[SevenNet-0 (machine-learned potential)] GeSiO4 in P2: E_form = -2.23 eV per atom
[PBEsol] antiperovskite Sc3BIn in Pm-3m: E_form = -0.41 eV per atom
[vdW-DF-cx] Fe3Ru3La2Si4 in No. 10 (remark: doubtful: it includes the strain energy of another functional's geometry): E_form = -0.53 eV per atom
[PBE] B2 CoTi in Pm-3m: E_form = -0.40 eV per atom [expt.: formation enthalpy = -82.6 kJ/mol (298 K, direct synthesis calorimetry)]
[rev-vdW-DF2] GeSc2Se2Te2, atomically thin sheet: E_form = -0.99 eV per atom
[rSCAN] ZrTi6PtSi8 in Pm (remark: doubtful: it includes the strain energy of another functional's geometry): E_form = -0.72 eV per atom
[PET-OMat-S (machine-learned potential)] CrLi3S4 in No. 215: E_form = -0.95 eV per atom
[PET-OMat-S (machine-learned potential)] ordered In0.75Ga0.25P in No. 160: E_form = -0.25 eV per atom